NaAuSe2 (P21/c): theory against experiment

Volume. Calculations give 23.79 Å³/atom with PET-OMAD-S (machine-learned potential), 24.76 Å³/atom with hybrid DFT (HSE06), 25.64 Å³/atom with MACE-MPA-0 (machine-learned potential), 23.56 Å³/atom with r2SCAN+rVV10, 25.35 Å³/atom with DFT (PBE), 23.76 Å³/atom with DFT (PBEsol) and 24.3 Å³/atom with DFT (r2SCAN). Experiment gives 23.74 Å³/atom (diffraction).